First-principles data

Q: What does DFT-r2SCAN give for CuAlSe₂ (space group R3̄m, no. 166)?
A: The one-third of the trace of the high-frequency dielectric tensor is 6.919 and the directionally averaged long-wavelength refractive index is 2.630.
In the lab, CuAlSe2 (I-42d) shows an electronic permittivity of 6.3 (298 K, from refractive index squared). In the lab, CuAlSe2 (chalcopyrite, I-42d) shows a refractive index of 2.6.

Task: estimate the PET-MAD-S 1.6 (machine-learned potential) result for In₄GaAlN₆ (space group Cm, no. 8).
Answer: atomic volume 13.8 A^3/atom

Q: What does MACE-MPA-0+D3(BJ) (machine-learned potential) give for ordered In₀.₇₅Ga₀.₂₅Se (space group P3m1, no. 156) (uniaxial [11̄00] strain of +2%)?
A: The energy relative to the unstrained structure is 2.137 meV atom⁻¹ and the tension-positive uniaxial stress is 1.183 GPa.

Task: estimate the DFT-HSE06 result for a 2D form of SnSSe.
Answer: computed band gap Eg 0.78 eV

Task: estimate the DFT-PBEsol result for Sr₂RhO₂S₂ (space group I4/mmm, no. 139).
Answer: crystal density 5.199 g/cm³, average nearest-neighbor distance 2.331 Å, a-axis length 4.061 Å, unit-cell parameter c 14.50 Å and average of the 4 shortest interatomic distances from the Rh site 2.030 Å

Task: estimate the DFT-PBE result for CsRbGeBr₃I₃ (space group C2, no. 5).
Answer: heat of formation -1.23 eV per atom

Task: estimate the r2SCAN+D3(BJ) result for AuCu5I6 (space group P3m1) (remark: doubtful: it includes the strain energy of another functional's geometry).
Answer: heat of formation -0.28 eV per atom

Task: estimate the optB88-vdW result for monoclinic InSe (space group C2/m).
Answer: computed band gap Eg 0.73 eV
Experiment gives InSe (R3m) a band gap of 1.22 eV (modulated reflectance at room temperature).

Task: estimate the EAM (force field) result for PtFe (space group R-3m).
Answer: atomic volume 12.6 A^3/atom
As measured, PtFe (P4/mmm) has a volume of 13.80 Å³/atom (diffraction).

Task: estimate the PBEsol+D3(BJ) result for Na₄PbCTe (space group R3m, no. 160).
Answer: electron effective mass 0.95 mₑ

Q: What does PBE+U give for Gd₂Zr₃Ir₃ (space group P6₃/mcm, no. 193)?
A: The magnetization M is 1.83 Bohr magnetons per atom.

Q: What does DFT-PBEsol give for PbB₂CGe (space group Ima2, no. 46) (under 9 GPa)?
A: The DOS within ~0.2 eV of EF is 0.152 states/eV per atom.